| crystal | space group | system | theory | remark | maximum zone-center phonon frequency (no LO-TO splitting) [cm⁻¹] | observed |
|---|---|---|---|---|---|---|
| BiSc₃Te₆ | R3m, no. 160 | - | rVV10 | without LO-TO splitting | 231 | - |
| HfGeO₄ (hafnium germanate) | I4₁/a, no. 88 | uniaxial strain ε = +1.2% along [100] | GGA-PBEsol | without LO-TO splitting | 765 | - |
| LaFI₂ | P6₃/mmc, no. 194 | - | PBEsol+D3 | without LO-TO splitting | 298 | - |
| ZrIrCu | Cmcm, no. 63 | P = 15 GPa | SevenNet-0 (machine-learned potential) | without LO-TO splitting | 244 | - |
| hcp nickel | - | - | r²SCAN | without LO-TO splitting | 290 | - |
| Ba3Lu2O7 | I4/mmm | +2% biaxial strain in the (110) plane | r²SCAN | without LO-TO splitting | 530 | - |
| Y₂Ni₂Ga | Immm, no. 71 | +1.5% biaxial (001) strain at constant perpendicular cell length | PET-OMat-S (machine-learned potential) | without LO-TO splitting | 182 | - |
| NiSn₄ | I4/mmm, no. 139 | +2.4% (001) biaxial strain | MACE-MPA-0 (machine-learned potential) | without LO-TO splitting | 157 | - |
| 4H-SiC | P63mc | - | GGA-PBEsol | without LO-TO splitting | 908 | SiC (3-layer polytype, F-43m): highest zone-centre phonon = 795 cm⁻¹ (Raman) |
| ZnIn₂ZrN₄ | I4̄, no. 82 | lattice fixed to that of ZnSc₂ZrN₄ | r²SCAN | without LO-TO splitting | 708 | - |
| Ti₃Zn₂In | P4/mmm, no. 123 | - | MACE-MPA-0 (machine-learned potential) | without LO-TO splitting | 235 | - |
| NaO₂Cl | C2/c, no. 15 | uniaxial strain ε = +1% along [001] | r²SCAN | without LO-TO splitting | 840 | - |